{"formula": "Sr2AuAs", "sg": "P2_1/m", "xc": "DFT (r2SCAN)", "calculated min. direct gap [eV]": 1.00}
{"formula": "kosmochlor (NaCrSi2O6)", "xc": "r2SCAN+U", "remark": "the magnetic order is undecided", "net magnetization [μ_B/atom]": 0.3}
{"formula": "Eu2ZrNb2O10", "sg": "C2/c", "xc": "DFT (r2SCAN)", "remark": "the magnetic order is undecided", "largest site-resolved magnetic moment [μ_B]": 5.95, "net magnetization [T]": 0.00, "lowest energy among non-FM spin configurations, referenced to FM [meV per magnetic atom]": 0.0}
{"formula": "Sr4Fe4O11", "sg": "C2/m", "xc": "r2SCAN+U", "largest site-resolved magnetic moment [μ_B]": 3.78, "net magnetization [T]": 0.00, "lowest energy among non-FM spin configurations, referenced to FM [meV per magnetic atom]": -57.8, "experiment": "Sr4Fe4O11 (orthorhombic oxygen-vacancy-ordered perovskite, Cmmm): ordered moment = 3.55 μB (powder, for Fe, neutron diffraction)"}
{"formula": "VOs", "sg": "Pm-3m", "xc": "DFT (r2SCAN)", "largest site-resolved magnetic moment [μ_B]": 0.82, "net magnetization [T]": 0.31, "modulus of the electron spin polarization P(EF) [%]": 65, "lowest energy among non-FM spin configurations, referenced to FM [meV per magnetic atom]": 41}
{"formula": "cadmium(II) telluride", "sg": "P4/nmm", "xc": "r2SCAN+rVV10", "volume [Å³/atom]": 31, "experiment": "CdTe (F-43m): volume = 34.01 Å³/atom (diffraction)"}
{"formula": "K3AgAu2Bi2", "sg": "C2/m", "xc": "Slack's formula on r2SCAN+rVV10's elastic constants", "κL (Slack, 300 K) [W/mK]": 1.0}
{"formula": "RbIF6", "sg": "Fm-3m", "xc": "DFT (PBE)", "enthalpy of formation [eV per atom]": -1.9}
{"formula": "In3GaS4", "sg": "Cm", "xc": "DD-r2SCANH with spin-orbit coupling", "minimum direct energy gap less the fundamental gap with the dielectric-dependent hybrid DD-r²SCANH [eV]": 0.00}
{"formula": "Rb2MnICl3", "sg": "I4mm", "xc": "DFT (r2SCAN)", "r2SCAN saturation magnetization μ_0M_s [T]": 0.00}
{"formula": "La3EuO4Se2", "sg": "P3m1", "xc": "DFT (r2SCAN)", "remark": "the magnetic order is undecided", "largest site-resolved magnetic moment [μ_B]": 6.08, "net magnetization [T]": 0.35, "modulus of the electron spin polarization P(EF) [%]": 81, "lowest energy among non-FM spin configurations, referenced to FM [meV per magnetic atom]": 0.0}
{"formula": "GaAlP2", "sg": "P-4m2", "xc": "r2SCAN+rVV10", "enthalpy of formation [eV per atom]": -0.6}